DFT results

1. ZrN (zirconium nitride) [P6₃/mmc, #194]: SevenNet-0 (machine-learned potential) volume per atom 13 Å3/atom; vs experiment: ZrN (Fm-3m): volume = 11.99 Å³/atom (diffraction)
2. TaScCl₈ [P2, #3], +2% equibiaxial strain in (001): PET-OMat-S+D3(BJ) (machine-learned potential) volume per atom 27 Å3/atom
3. ordered Nb₀.₅Ta₀.₅N [P6̄m2, #187]: DFT-LDA volume per atom 10 Å3/atom
4. NaCl-type titanium monoboride: PW91 volume per atom 12 Å3/atom; vs experiment: TiB (Pnma): volume = 10.67 Å³/atom (diffraction)
5. Zn₂CdSeTe₂ [Cm, #8], -2.4% equibiaxial strain in (010): r2SCAN meta-GGA volume per atom 28 Å3/atom
6. NbRbS₃ [Amm2, #38]: SevenNet-l3i5 (machine-learned potential) volume per atom 25 Å3/atom
7. HfCr₂CN₂ [P3m1, #156]: DFT (PBE) volume per atom 10 Å3/atom
8. NiCo₃Si₄ [R3, #146]: GFN1-xTB (tight binding) volume per atom 12 Å3/atom